[rev-vdW-DF2] BrNdO (P4/nmm): V/N = 20.0 Å³/atom; vs expt.: volume = 20.49 Å³/atom (diffraction)
[DFT (PBEsol)] Sb3Se2 (C2/m): V/N = 27.0 Å³/atom